Simulation summary

Crystal	Symmetry	System	Method	Remark	Result	measured
Hf2IClBr4	Pm	-	HSE06+D3(BJ)	-	calculated bandgap 0.6 eV	-
SbGa3N3As	Cm	-	HISS	-	atomic volume 15 A^3/atom	-
IrW3	Pm-3n	-	DFT-r2SCAN	-	mean density of states in a window of roughly ±0.2 eV centred on E_F 0.879 states/eV per atom; Voigt–Reuss–Hill shear modulus 143.2 GPa; E_VRH 376.0 GPa; C11 648.6 GPa; C12 178.2 GPa; C44 101.5 GPa	-
Ni4W	I4/mmm	-	PBEsol+DMFT	-	largest long-lived d-shell local moment in the paramagnetic state 0.296 μB; highest instantaneous on-site magnetic moment of the d electrons 1.043 μB; m*/m_band 1.857	-
W4Ag	I4/mmm	-	DFT-PBEsol	-	ab-plane ρ × λ 12.00 10⁻¹⁶ Ω m²; ρλ along the c-axis 10.50 10⁻¹⁶ Ω m²; ν_VRH 0.351; polycrystalline longitudinal elastic wave velocity v_l 4.538 km/s; transverse acoustic velocity v_T in polycrystalline form 2.171 km/s; Debye temperature from elastic constants 288.7 K	-
Cu3AsSe4	P-43m	at 1.5 GPa	HSEsol	-	lowest q = 0 optical phonon frequency ν_opt (minus sign if imaginary) 56.58 cm-1	-
indium (In)	I4/mmm	-	DFT-PBEsol	-	C13 40.77 GPa; C33 50.65 GPa; C44 6.72 GPa; ν_VRH 0.418; polycrystalline longitudinal elastic wave velocity v_l 2.725 km/s; transverse acoustic velocity v_T in polycrystalline form 1.022 km/s	C13 = 41.51 GPa (bct, single crystal, 300 K), C33 = 45.15 GPa (tetragonal, single crystal, 300 K, adiabatic), C44 = 6.55 GPa (single crystal, 293 K), Poisson's ratio = 0.45 (polycrystal, ultrasonic pulse-echo), longitudinal speed of sound = 2.5 km/s, transverse speed of sound = 710 m/s, or 0.71 km/s (A6 (tetragonal))
Al5MoTi2	Pmmm	-	SCAN	-	mean density of states in a window of roughly ±0.2 eV centred on E_F 0.575 states/eV per atom	-
V2Sr2BaO8	R3m	-	DFT-PBEsol	-	heat of formation -2.9 eV per atom	-
InAgNiMg	F-43m	-	DFT-HSE06	-	bulk modulus B_0 94 GPa	-
GaAlMnTi	I4/mmm	-	LDA (VWN)	-	mean density of states in a window of roughly ±0.4 eV centred on E_F 0.729 states/eV per atom; electron spin polarization in an energy window around E_F -11.28 %; largest local magnetic moment (spin contribution) 2.231 μB	-
BiIn4Sb3	I4mm	at 1.5 GPa	DFT-r2SCAN	without LO-TO splitting	highest phonon wavenumber at q = 0 (without LO–TO splitting) 157 cm-1	-
wurtzite cadmium sulphide	-	-2% uniaxial deformation along [0001]	DFT-r2SCAN	-	calculated direct band gap 1.656 eV	unstrained CdS (P63mc): band gap = 2.58 eV (at 1.3 K)
Fe2MnGd2	Immm	at 2.5 GPa	PBEsol+SOC	-	magnetization M 2.6 μB per atom	-
MnSr2O3	Immm	+1% [010] uniaxial strain, lateral dimensions fixed	SevenNet-0 (machine-learned potential)	-	strain energy per atom 0.738 meV/atom; σ (uniaxial, tension positive) 1.480 GPa	-
Ni2V	Cmcm	-	MACE-MPA-0 (machine-learned potential)	-	atomic volume 12 A^3/atom	Ni2V (Immm): volume = 11.57 Å³/atom (diffraction)
Sr2SSe	R-3m	-	AM05	-	atomic volume 28 A^3/atom	-
Zr3Au2In	P4/mmm	-	DFT-HSE06	-	lowest q = 0 optical phonon frequency ν_opt (minus sign if imaginary) 58.89 cm-1	-
ZrAs2O6F2	P-3m1	at 6 GPa	rVV10	without LO-TO splitting	highest phonon wavenumber at q = 0 (without LO–TO splitting) 975 cm-1	-
Cd3MgS3Se	P3m1	at 4 GPa	SCAN	-	atomic volume 24 A^3/atom	-
In3GaP3Bi	Pmm2	-	PET-OMAD-S (machine-learned potential)	-	heat of formation -0.1 eV per atom	-
Ge3O4	P21/c	+1.5% uniaxial deformation along [001]	DFT-HSE06	-	calculated direct band gap 3.471 eV	-
MoSrF6	R-3	-	DFT-PBEsol	-	magnetization M 0.2 μB per atom	-
AuRb2H5	I4mm	under biaxial strain of +3.6% in the (001) plane	DFT-HSE06	-	calculated direct band gap 2.628 eV; strain energy per atom 3.417 meV/atom; average in-plane stress (tensile positive) 0.732 GPa	-